{"formula": "Ca3PtZn2", "sg": "Pnma", "xc": "r2SCAN", "shear modulus [GPa]": 17, "Young's modulus [GPa]": 46}
{"formula": "Mg2ZrSn", "sg": "P4/mmm", "case": "(111) surface", "xc": "r2SCAN", "adsorption energy of whole H2 in r2SCAN [eV]": -0.66}
{"formula": "BaAg2O2", "sg": "I41/amd", "xc": "HSE06", "calculated least direct gap [eV]": 3.09, "calculated band gap with spin-orbit coupling [eV]": 2.96, "density [g/cm³]": 6.78, "energy above competing phases [meV/atom]": 14}
{"formula": "Cu2SnBr6", "sg": "R-3", "xc": "r2SCAN+rVV10", "shear modulus [GPa]": 11, "Young's modulus [GPa]": 27}
{"formula": "TmMgGa", "sg": "P-62m", "xc": "r2SCAN", "bulk modulus [GPa]": 68}
{"formula": "MgTi2O2(PO4)2", "sg": "P21/c", "xc": "r2SCAN", "density [g/cm³]": 3.27, "energy above competing phases [meV/atom]": -12, "cohesive energy [eV/atom]": 6.01}
{"formula": "perovskite LaYO3", "xc": "DD-r2SCANH with spin-orbit coupling", "excess of the least direct gap over the band gap by DD-r2SCANH [eV]": 0.02}
{"formula": "Mn3Ge5Br16", "sg": "C2/m", "xc": "HSE06", "calculated band gap [eV]": 3.44}
{"formula": "tetradymite-type Sb2Te2Se", "xc": "vdW-DF3-opt2", "volume [Å³/atom]": 30.7, "experiment": "volume 30.32 Å³/atom (302 K, diffraction)"}
{"formula": "ordered Mg0.25Cd0.75S", "sg": "P-43m", "xc": "DD-RSH-CAM with spin-orbit coupling", "calculated band gap [eV]": 3.35}
{"formula": "TlCuTe", "sg": "P21/m", "xc": "r2SCAN+rVV10", "net moment [μB/atom]": 0.00}
{"formula": "CuGeAsS", "sg": "Pca21", "xc": "HSE06", "calculated least direct gap [eV]": 1.19, "calculated band gap with spin-orbit coupling [eV]": 1.00}